Computed values

Experimentally, unstrained Cu3Pt (disordered fcc (A1), Fm-3m) has a band gap of 0 eV (metallic, no gap). According to TASK, Cu3Pt in Pmm2, orthorhombic (uniaxial strain ∥ [010]: -1%) has a calculated band gap of 0.00 eV.
At the N12 level, Cd4Na2KCsP4 in I4mm, tetragonal shows a calculated band gap of 0.48 eV.
At the HSE06 hybrid DFT level, Ta2Ca3NaO9 in P-3m1, trigonal (in the NaBa3Ta2O9 lattice) shows a calculated band gap of 0.00 eV.
As measured, unstrained BaZrO3 (cubic perovskite, Pm-3m) has a band gap of 5.3 eV. According to r2SCAN meta-GGA, cubic BaZrO3 in Pm-3m (-3% biaxial strain in the (110) plane) has a calculated band gap of 3.61 eV.
According to B1WC, PbHg3S2Se2 in Cmm2, orthorhombic has a calculated band gap of 1.15 eV.
At the r2SCANh level, Y6IrO12 in R-3 shows a calculated band gap of 1.81 eV.
At the HSE06 hybrid DFT level, InFeRuNb in F-43m, cubic shows a calculated band gap of 0.90 eV.
According to HSE06+D3, NbOBrI2 in C2/m (at 2 GPa) has a calculated band gap of 1.47 eV.
According to HSE06 hybrid DFT, Pb2RuCaO6 in R-3, rhombohedral has a calculated band gap of 0.00 eV.
According to HSE06 hybrid DFT, Fr3RbBrCl3 in Amm2 has a calculated band gap of 5.28 eV.
In experiments on unstrained CrB2 (P6/mmm), the band gap is 0 eV (a metal, no gap). At the HSEsol level, AlB2-type chromium diboride (biaxially strained by +2% in the (0001) plane, cell otherwise fixed) shows a calculated band gap of 0.00 eV.
At the DFT-LDA level, WTaS2Se2 in Pm, monoclinic shows a calculated band gap of 0.00 eV.
According to HSE06 hybrid DFT, Na2SeS in P63mc (+1.6% biaxial strain in the (10-10) plane) has a calculated band gap of 1.79 eV.
According to TM, B11 TiAu in P4/nmm (+3% biaxial strain in the (110) plane, other dimensions held) has a calculated band gap of 0.00 eV.
According to r2SCANh, Al4PAsSb2 in I-42m, tetragonal has a calculated band gap of 1.73 eV.
According to HSE06 hybrid DFT, In2Ti6N in P-3m1, trigonal has a calculated band gap of 0.00 eV.